PET-OMat-S (machine-learned potential) gives Zr2SeS [Aem2] a Voigt–Reuss–Hill shear modulus of 29.95 GPa, a VRH-averaged elastic modulus E of 79.54 GPa, a maximum zone-centre phonon frequency ω_max of the modelled cell of 309.6 1/cm, an energy per atom referenced to the Imma atomic arrangement of -6.472 meV/atom, a Hill-averaged Poisson ratio of 0.328 and a speed of sound (longitudinal, polycrystalline) of 4.326 km/s. DFT-PBEsol predicts that Hg₃STe₂ [P3m1, trigonal] has a Voigt–Reuss–Hill shear modulus of 13.08 GPa, a VRH-averaged elastic modulus E of 35.77 GPa, an elastic constant C11 of 62.12 GPa, an elastic constant C12 of 38.36 GPa, an elastic constant C13 of 31.30 GPa and an elastic constant C33 of 78.32 GPa. DFT-PBEsol predicts that wurtzite CdS [P63mc] has a Voigt–Reuss–Hill shear modulus of 17.49 GPa, a VRH-averaged elastic modulus E of 47.98 GPa, an elastic constant C11 of 86.93 GPa, an elastic constant C12 of 53.30 GPa and an elastic constant C13 of 45.84 GPa. When it is measured, the shear modulus is 15 GPa (hexagonal, 293 K, polycrystal average from single-crystal data), the Young's modulus is 45 GPa, the C11 is 83.1 GPa (wurtzite), the C12 is 54 GPa and the C13 is 45.67 GPa (wurtzite, single crystal, 300 K, adiabatic). PET-OMat-S (machine-learned potential) gives Sr₂ZnGeN [P2₁/m, monoclinic] a Voigt–Reuss–Hill shear modulus of 27.86 GPa, a VRH-averaged elastic modulus E of 69.37 GPa, a Hill-averaged Poisson ratio of 0.245, a speed of sound (longitudinal, polycrystalline) of 4.247 km/s, a transverse wave speed cT in a polycrystalline solid of 2.468 km/s and an elastic Debye temperature θD of 283.6 K.